Formula & Space group & Method & Remark & Atomic volume [Å^3/atom] & observed \\
\hline
LaSnSbO6 & P312 & MACE-MPA-0 (machine-learned potential) & - & 14.6 & - \\
Ni$_2$GeSi & Pmc2$_1$ & DFT-PBEsol & - & 12.5 & - \\
Sr$_2$NiF$_6$ & P$\bar{3}$m1 & DFT-PBEsol & - & 12.4 & - \\
TiP2S6 & R3 & PET-MAD-S 1.6+D3(BJ) (machine-learned potential) & - & 22.0 & TiP2S6 (Fdd2): volume = 24.13 Å³/atom (diffraction) \\
PrRh2Si2 & I4/mmm & DFT-r2SCAN & - & 17.1 & - \\
TaPd$_3$ & P2$_1$/m & DFT-PBEsol & - & 14.9 & TaPd3 (I4/mmm): volume = 15.01 Å³/atom (diffraction) \\
SrNi$_2$Ge$_2$ & Fmmm & DFT-r2SCAN & - & 17.8 & - \\
AgCuTeO & P4/nmm & MACE-MPA-0 (machine-learned potential) & - & 20.0 & - \\
Fe$_4$IrAl$_5$ & P4/mmm & DFT-PBEsol & - & 11.9 & - \\
Ag$_3$Hg$_2$In$_3$Te$_4$Se$_4$ & P2 & DFT-PBEsol & - & 30.4 & - \\
SrPbSTe & R3m & DFT-r2SCAN & - & 31.7 & - \\
Cu$_2$SnSSe$_2$ & Cmc2$_1$ & r2SCAN+D3(BJ)-ATM & - & 21.9 & - \\
TiMnO$_4$ & P2/c & DFT-r2SCAN & not the ground state & 9.6 & - \\
radium fluoride & Fm$\bar{3}$m & PET-MAD-S 1.6 (machine-learned potential) & - & 22.5 & volume = 21.65 Å³/atom (diffraction) \\
Al$_5$AsTe$_4$ & Immm & DFT-HSE06 & - & 23.1 & - \\
Hf$_5$In & P4/mmm & PET-OMat-S (machine-learned potential) & - & 22.4 & - \\
TaMo$_2$C$_2$ & P4/mbm & PET-MAD-S 1.6 (machine-learned potential) & - & 11.3 & - \\
tantalum diselenide & R$\bar{3}$m & HSE06+D3(BJ) & - & 20.7 & TaSe2 (P63/mmc): volume = 21.58 Å³/atom (diffraction) \\
Cs2AgAuTe2 & P-6m2 & DFT-r2SCAN & - & 37.4 & - \\
MnPt$_3$ & P6$_3$/mmc & DFT-r2SCAN & - & 15.0 & MnPt3 (Pm-3m): volume = 14.80 Å³/atom (diffraction) \\
SnGe & P6$_3$/mmc & GFN1-xTB (tight binding) & - & 28.4 & - \\
Mn3CdGe2 & P6/mmm & r2SCAN+rVV10 & - & 17.2 & - \\
BaWFeP$_2$ & I$\bar{4}$m2 & vdW-DF2 & - & 21.5 & - \\
BaPdTe & Fdd2 & MACE-MPA-0 (machine-learned potential) & - & 30.5 & - \\
Tl$_2$ZnSnSe$_4$ & I$\bar{4}$2m & DFT-PBEsol & - & 26.1 & - \\
Co$_2$Ni$_3$ & I4/mmm & EAM (force field) & - & 11.0 & - \\
Pd$_8$AuSn$_2$ & C2/m & DFT-PBEsol & - & 15.7 & - \\
Ag$_2$Au$_2$GeSb$_3$ & P4/mmm & DFT-r2SCAN & - & 22.6 & - \\
Cs$_4$NiO$_4$ & C2/m & DFT-PBEsol & - & 22.5 & - \\
Hg$_2$Zn$_3$Se$_4$Te & Cm & DFT-r2SCAN & - & 26.6 & - \\
La6PS5 & C2/m & DFT-PBEsol & - & 24.8 & - \\
Ag3Sn & P63/mmc & WC & - & 18.6 & Ag3Sn (Pmmn): volume = 18.49 Å³/atom (diffraction) \\